Simulation summary

With DFT-PBEsol, we obtain for CuPt-ordered Ga2AsSb in R3m (-1% uniaxial strain along [0001]) a volume of 25 A^3/atom.

With EAM (force field), we obtain for L12 AuCu$_{3}$ in Pm-3m, no. 221 (+1% uniaxial strain along [001]) (remark: without LO-TO splitting) an ω$_{max}$(Γ) of 229 1/cm.

With CHGNet 0.3.0 (machine-learned potential), we obtain for zirconium vanadium nitride (ZrVN$_{2}$) in P4/mmm, no. 123 (+1.5% uniaxial strain along [110]) an energy relative to the unstrained structure of 1.519 meV/atom and a uniaxial normal stress (compression negative) of 2.998 GPa.

With DFT (LDA), we obtain for barium lead tungsten oxide (BaPbW$_{2}$O$_{8}$) in I-4, no. 82 a directionally averaged hole effective mass (harmonic mean) of 2.574 m_0.

With DFT-PBE, we obtain for cubic CsGeI3 in Pm-3m (remark: doubtful: it includes the strain energy of another functional's geometry) a formation enthalpy of -0.9 eV/atom.

With rev-vdW-DF2, we obtain for hafnium tungsten nitride (HfWN) in Cm, no. 8 (on the lattice of TiWN) an electronic DOS in a window of about ±0.2 eV centered on the Fermi energy of 0.277 states/eV per atom.

Calculations on intermetallic RuFe$_{3}$Pb$_{4}$ in R3, no. 146 with PET-OMat-S (machine-learned potential) yield a c$_{11}$ of 67.17 GPa, a c$_{12}$ of 70.63 GPa, a c$_{13}$ of 37.26 GPa, a c$_{33}$ of 132.0 GPa and a c$_{44}$ of 14.57 GPa.

Calculations on chromium selenide (CrSe$_{2}$) in P6$_{3}$/mmc, no. 194 (+1% biaxial strain in the (0001) plane) with r2SCAN+rVV10 yield a volume of 19 A^3/atom.

With DFT-r2SCAN, we obtain for intermetallic AuAg$_{2}$CuIn in R3m, no. 160 an a of 3.006 Å, a c-axis lattice parameter of 33.52 Å, a D$_{calc}$ of 11.23 g/cm^3, a mean nearest-neighbor separation of 2.772 Å, a minimum first-shell distance around In of 2.749 Å and a first-shell In bond distance (max.) of 3.006 Å.

Calculations on In in P63/mmc with LDA (VWN) (remark: doubtful) yield an electronic DOS in a window of about ±0.2 eV centered on the Fermi energy of 0.494 states/eV per atom and an average v$_{F}$ of 10.88 10⁵ m/s.

With DFT-PBE, we obtain for rubidium zinc scandium nitride (RbZnScN$_{2}$) in P-4m2, no. 115 a c$_{33}$ of 82.02 GPa, a c$_{44}$ of 1.55 GPa and a Poisson's ratio from the Hill-averaged bulk and shear moduli of 0.344.

Calculations on potassium lithium bismuth oxide (KLiBi$_{2}$O$_{6}$) in R32, no. 155 with MACE-MPA-0 (machine-learned potential) yield a wavenumber of the lowest-lying optical phonon at the Brillouin zone centre (negative if imaginary) of -166.9 1/cm.

With DFT-PBEsol, we obtain for Si$_{2}$CN$_{4}$ in Aea2, no. 41 (+1.2% biaxial strain in the (001) plane) a calculated band gap E$_{g}$ of 4.3 eV.

With DFT (LDA), we obtain for SnSi3 in P-4m2 (+3% biaxial strain in the (001) plane) a wavenumber of the lowest-lying optical phonon at the Brillouin zone centre (negative if imaginary) of 96.21 1/cm.

Calculations on Ge6SSe5 in C2/m with PET-OMat-S (machine-learned potential) (remark: without LO-TO splitting) yield an ω$_{max}$(Γ) of 173 1/cm.

With PET-OMat-S+D3(BJ) (machine-learned potential), we obtain for Ga$_{4}$SeS$_{3}$ in P3m1, no. 156 (+1.5% biaxial strain in the (0001) plane) a volume of 23 A^3/atom.

With DFT-r2SCAN, we obtain for SnGe$_{2}$O$_{6}$ in P1, no. 1 (P1 order with 67% unlike pairs) a calculated band gap E$_{g}$ of 3.3 eV.

In experiments on RhAl (Pm-3m), the formation enthalpy is -212.7 kJ/mol (powder, direct synthesis calorimetry). With DFT-r2SCAN, we obtain for B2 RhAl (remark: doubtful: it includes the strain energy of another functional's geometry) a formation enthalpy of -1.1 eV/atom.

Calculations on copper indium gold sulfide (Cu$_{6}$InAuS$_{4}$) in R-3, no. 148 with DFT-PBE (remark: doubtful) yield an electronic DOS in a window of about ±0.4 eV centered on the Fermi energy of 0.211 states/eV per atom.

With DFT-PBEsol, we obtain for 2H-Si (-0.5% uniaxial strain along [1-100]) a ⟨ε$_{⊥}$⟩ of 0.100 %.

In experiments on unstrained PtSe2 (P-3m1), the volume is 20.18 Å³/atom (diffraction). Calculations on 1T-PtSe$_{2}$ (-2.4% uniaxial strain along [1-100]) with PBE+D3(BJ) yield a volume of 20 A^3/atom.

With SevenNet-0 (machine-learned potential), we obtain for intermetallic Fe$_{2}$CoPd in P-6m2, no. 187 a wavenumber of the lowest-lying optical phonon at the Brillouin zone centre (negative if imaginary) of 42.16 1/cm.

Calculations on Al$_{6}$P$_{5}$As in P3m1, no. 156 (-1% biaxial strain in the (0001) plane) with DFT-PBEsol yield an energy relative to the unstrained structure of 2.483 meV/atom and an average in-plane stress (σ$_{xx}$ + σ$_{yy}$)/2 (tensile > 0) of -1.875 GPa.

Calculations on lead germanide (Pb$_{3}$Ge$_{13}$) in P3m1, no. 156 (at 2 GPa) with DFT-PBE yield a volume of 26 A^3/atom.

Calculations on HfZrCN in R3m, no. 160 with revPBE (remark: doubtful: it includes the strain energy of another functional's geometry) yield a formation enthalpy of -1.4 eV/atom.

Calculations on hafnium tin oxide (HfSn$_{3}$O$_{8}$) in Cmmm, no. 65 with DFT-PBEsol yield a calculated band gap E$_{g}$ of 0.9 eV.

With DFT-PBEsol, we obtain for intermetallic MnCoPdNi in Pmm2, no. 25 (+2.25% biaxial strain in the (100) plane, other dimensions held) a mean nearest-neighbor separation of 2.501 Å, a minimum first-shell distance around Ni of 2.523 Å and a first-shell Ni bond distance (max.) of 2.749 Å.

Calculations on Zn$_{6}$S$_{2}$Se$_{3}$Te in P3m1, no. 156 with DFT (LDA) yield a calculated band gap E$_{g}$ of 0.2 eV.

Calculations on a sheet of FeGaO2Br2 (on the lattice of FeGaO2Cl2) with PBE+U (remark: doubtful) yield an EA of 4.6 eV.

Calculations on InGa$_{2}$AsBi$_{2}$ in Cm, no. 8 with SCAN (remark: doubtful: it includes the strain energy of another functional's geometry) yield a formation enthalpy of -0.1 eV/atom.

With PET-OMat-S (machine-learned potential), we obtain for bismuth ruthenium iron oxide (Bi$_{2}$RuFeO$_{6}$) in R3, no. 146 a volume of 13 A^3/atom.

With PET-OMat-S (machine-learned potential), we obtain for titanium hafnium niobium carbide (TiHf$_{2}$NbC$_{4}$) in C2/m, no. 12 a volume of 12 A^3/atom.